PbZrO3 [I4/m]; SevenNet-l3i5 (machine-learned potential); mean atomic volume: 18.4 A^3/atom; vs experiment: PbZrO3 (Pbam): volume 14.25 Å³/atom (300 K, diffraction)
Ru2CoNiSi8 [R-3m]; SevenNet-0 (machine-learned potential); mean atomic volume: 14.2 A^3/atom
KIO3 [P1]; DFT-r2SCAN; mean atomic volume: 17.6 A^3/atom; vs experiment: volume 17.76 Å³/atom (diffraction)
ordered AlSe0.5S0.5 [P-6m2]; PET-OMAD-S+D3(BJ) (machine-learned potential); mean atomic volume: 21.9 A^3/atom